DFT results

Compound & Space group & Case & observed & Functional & Result \\
\hline
FeNi$_{2}$Te$_{4}$ & C2/m & (001) plane strained biaxially by +1% & - & PBEsol+SOC & calculated energy gap 0.00 eV \\
IrCoAl$_{2}$ & Fm$\bar{3}$m & same cell size and shape as IrRhAl$_{2}$ & - & r2SCAN meta-GGA & calculated energy gap 0.00 eV \\
NbSi2 & Cmcm & - & NbSi2 (P6222): volume = 14.60 Å³/atom (diffraction) & MACE-MPA-0 (machine-learned potential) & cell volume per atom 14.9 Å³ per atom \\
otavite (CdCO3) & R-3c & - & - & GLLB-SC & calculated lowest direct bandgap 5.957 eV \\